Computed values

Crystal; Space group; Case; lab value; Theory; Remark; Result
tetragonal FNPb2Sr6; P4/mmm; -; -; r²SCAN+rVV10; -; energy of formation -1.30 eV/atom
monoclinic B2N2Se; P2; -; -; DFT-r2SCAN; -; net moment 0.00 μB/atom
monoclinic CoO5Sr2Y; P2_1; -; -; r²SCAN+U; -; volume 14.1 Å³/atom
tetragonal Bi2MnS6Sn; P4_2/nnm; -; -; r²SCAN+rVV10; -; energy of formation -0.47 eV/atom
monoclinic Mo4N8NbZr3(1 0 -2) surface; Pm; -; -; DFT-r2SCAN; -; surface energy 2.10 J/m2
monoclinic Fe2O7Ti2; C2/c; -; -; r²SCAN+U; -; density 4.72 g/cm³
CoF3; I4/mcm; -; CoF3 (R-3c): formation enthalpy -187 kcal/mol (single crystal, 298 K); r²SCAN+U; -; energy of formation -2.11 eV/atom
Fe6CoPt; Pm-3; (201) surface; -; DFT-r2SCAN; -; surface energy 2.31 J/m2
VN; R-3m; -; VN (NaCl type, Fm-3m): density 6.101 g/cm³ (powder, 302 K, X-ray diffraction); DFT-PBEsol; -; "density 6.46 g/cm³; energy above competing phases 35 meV/atom; states at Fermi level 0.27 per eV per atom"
cubic MoO; Pm-3m; double counting: following, bands: r2scan, kelvin: 600; -; r²SCAN+DMFT at 600 K, paramagnetic; -; "paramagnet's gap by DMFT 0.0 eV; paramagnet's largest lasting local moment along one axis by DMFT 0.49 μB; largest instantaneous local moment along one axis by DMFT 1.75 μB"
monoclinic O7V3(1 1 -2) surface; C2/c; -; -; DFT-r2SCAN; may be polar; surface energy 0.58 J/m2
tetragonal CuMgNi2O4; I4/mcm; -; -; r²SCAN+U; -; net moment 0.00 μB/atom
monoclinic Al2MgO4; C2/m; -; Al2MgO4 (spinel, Fd-3m): formation enthalpy -2299.3 kJ/mol (298 K); DFT-r2SCAN; -; energy of formation -3.08 eV/atom
tetragonal CoRhSr; P4/nmm; -; -; DFT-r2SCAN; -; energy of formation -0.02 eV/atom
Al2Sb3F15; R3; -; -; DFT-HSE06; -; "calculated least direct gap 6.40 eV; calculated band gap with spin-orbit coupling 6.34 eV"
monoclinic F2SeW; P2/m; -; -; r²SCAN+U+rVV10; -; energy of formation -1.44 eV/atom
triclinic H6SrTi2; P-1; -; -; DFT-r2SCAN; -; calculated band gap 0.00 eV
orthorhombic CrIr4Mn; Pmmn; -; -; DFT-PBEsol; -; volume 13.2 Å³/atom
monoclinic LaMgN3Ni; Cm; -; -; DFT-r2SCAN; -; "largest atomic moment 0.79 μB; magnetisation 0.13 T; size of the spin polarisation at Fermi level 100 %; lead of parallel spins over the best other order 6 meV per magnetic atom"
trigonal InNSc; P3m1; -; -; DFT-r2SCAN; -; volume 16.8 Å³/atom
triclinic MgSO3·5H2O; P1; -; -; r²SCAN+rVV10; -; volume 8.1 Å³/atom
trigonal HfSe3Ti; P3m1; -; -; r²SCAN+rVV10; -; volume 22.1 Å³/atom
Fe2O(PO4); I41md; -; Fe2O(PO4) (I41/amd): volume 11.13 Å³/atom (17 K, diffraction); r²SCAN+U; -; volume 11.3 Å³/atom
cubic Cs3Fe3O16Ru4; P-43m; -; -; r²SCAN+U, by a search for non-collinear orders; -; net moment with spins free to turn 3.00 μB per formula unit